DFT results

PET-OMat-S (machine-learned potential) run on Fe3CoPdNi in P4mm, tetragonal finished: lowest optical phonon at the zone centre (negative if imaginary) = 113.6 cm⁻¹
DFT-PBEsol run on ordered Ta0.5Nb0.5 in Cmmm, orthorhombic finished: bulk modulus = 194 GPa
PET-OMAD-S (machine-learned potential) run on Ta2V3MoC6 in P3m1 (remark: without LO-TO splitting) finished: top optical phonon = 708 cm-1
rSCAN run on MnFePd6 in P4/mmm, tetragonal, +1.5% biaxial strain in the (001) plane finished: net moment = 1.14 μB/atom
DFT-r2SCAN run on PbSrSn2O6 in P-6m2, hexagonal (remark: doubtful) finished: hole mass (harmonic mean over directions) = 1.294 m_e
DFT-PBEsol run on InGaNSb in R3m, rhombohedral (remark: doubtful) finished: mean Fermi velocity = 4.093 10⁵ m/s
GFN1-xTB (tight binding) run on SnSi3CGe3 in Cm, monoclinic, +1.5% biaxial strain in the (100) plane finished: theoretical band gap = 0.00 eV
LAK run on BC8 C finished: volume = 5.7 Å³/atom; vs observed: C (Fd-3m): volume = 5.67 Å³/atom (293 K, diffraction)
DFT-PBEsol run on Ta8CN7 in Pm, monoclinic, -3% uniaxial strain along [100] finished: volume = 12.7 Å³/atom
DFT-PBE run on Pb2NbZrO6 in P4/mmm, tetragonal finished: density of states within about 0.2 eV of the Fermi level = 0.376 states/eV per atom
DFT-PBE run on HfS2, two-dimensional crystal finished: ionization energy = 6.40 eV
DFT-PBE run on Fe3CdSn in R3m, rhombohedral, -0.75% biaxial strain in the (0001) plane finished: strain normal to the (0001) plane = 0.400 %